M-YTaO4 (C2/c), +2% uniaxial strain along [100] / hybrid DFT (HSE06) (remark: without LO-TO splitting) / top optical phonon: 824 cm-1; vs measured: unstrained YTaO4 (C2/c): highest zone-centre phonon 825 cm⁻¹ (powder, Raman at room temperature)
Ga$_{3}$CuAs$_{2}$Te$_{2}$ (P-4m2) / r²SCAN+rVV10 / volume: 24.6 Å³/atom
perovskite AlTi$_{3}$C / WC / volume: 14.3 Å³/atom
lutetium aluminum silicide LuAlSi (Cmcm) / DFT (PBEsol) / volume: 18.0 Å³/atom